DFT results

Task: estimate the DFT (r2SCAN) result for La2MgAg3Ga4 in P-4m2, #115.
Answer: cell volume per atom 22 Å3/atom

Q: What does DFT (r2SCAN) give for CsGdCu2P2 in P-3m1, #164?
A: The cell volume per atom is 22 Å3/atom.

Q: What does DFT (r2SCAN) give for ordered CeIr2Ge0.5Si1.5 in P-4m2, #115?
A: The cell volume per atom is 17 Å3/atom.

Task: estimate the r2SCAN+U result for LiCo2TeO6 in P1, #1.
Answer: cell volume per atom 11 Å3/atom

When Ce2O3 (P321) is measured, the volume is 15.80 Å³/atom (diffraction).
Task: estimate the r2SCAN+U result for Ce2O3 in P-3m1, #164.
Answer: cell volume per atom 16 Å3/atom

Q: What does DFT (r2SCAN) give for K2BaPu3O12 in P-1, #2?
A: The cell volume per atom is 17 Å3/atom.

Q: What does r2SCAN+U+rVV10 give for Cs2RbCu2Br6 in P-1?
A: The cell volume per atom is 36 Å3/atom.

Q: What does DFT (r2SCAN) give for Nb2MnRh9 in P4/mmm, #123?
A: The cell volume per atom is 14 Å3/atom.

Task: estimate the DFT (r2SCAN) result for ScAg8In2 in C2/m, #12.
Answer: cell volume per atom 18 Å3/atom

In the lab, NaNbO3 (Pbcm) shows a volume of 11.88 Å³/atom (diffraction).
Q: What does DFT (r2SCAN) give for NaNbO3 in Pmn2_1, #31?
A: The cell volume per atom is 12 Å3/atom.

Q: What does DFT (r2SCAN) give for Ca2CrPt7P3 in I-4m2, #119?
A: The cell volume per atom is 17 Å3/atom.

Q: What does r2SCAN+U give for Cr4OF11 in P2, #3?
A: The cell volume per atom is 11 Å3/atom.

Task: estimate the DFT (r2SCAN) result for ZnNi(CN)4 in P4_2/mcm, #132.
Answer: cell volume per atom 18 Å3/atom

Task: estimate the DFT (r2SCAN) result for Zn2AlAsO6 in C2/c, #15.
Answer: cell volume per atom 10 Å3/atom

Measurements on CaCrP2O7 (P-1) find a volume of 11.85 Å³/atom (diffraction).
Q: What does r2SCAN+U give for CaCrP2O7 in P21/c?
A: The cell volume per atom is 12 Å3/atom.

Task: estimate the r2SCAN+U result for TlSrUBr6 in P-31c, #163.
Answer: cell volume per atom 40 Å3/atom

Task: estimate the DFT (r2SCAN) result for KTm2Cu3Se5 in Cmcm, #63.
Answer: cell volume per atom 22 Å3/atom

Q: What does r2SCAN+U+rVV10 give for Cr(HSeO3)(SeO3)·2H2O in Pc, #7?
A: The cell volume per atom is 11 Å3/atom.

Task: estimate the DFT (r2SCAN) result for ordered TiGa1.5Al0.5 in Cmmm, #65.
Answer: cell volume per atom 15 Å3/atom

Task: estimate the r2SCAN+U+rVV10 result for CuMn3I8 in C2/m, #12.
Answer: cell volume per atom 33 Å3/atom

In experiments on BaCu2(AsO4)2 (P21/c), the volume is 13.88 Å³/atom (diffraction).
Task: estimate the r2SCAN+U result for BaCu2(AsO4)2 in P-1, #2.
Answer: cell volume per atom 15 Å3/atom

Task: estimate the DFT (r2SCAN) result for Zr3NiPd3As4 in Pm.
Answer: cell volume per atom 18 Å3/atom

Task: estimate the DFT (r2SCAN) result for Mg4ZnTa3N8 in R-3m, #166.
Answer: cell volume per atom 10 Å3/atom

Q: What does DFT (r2SCAN) give for TiNiPdIn in F-43m, #216?
A: The cell volume per atom is 15 Å3/atom.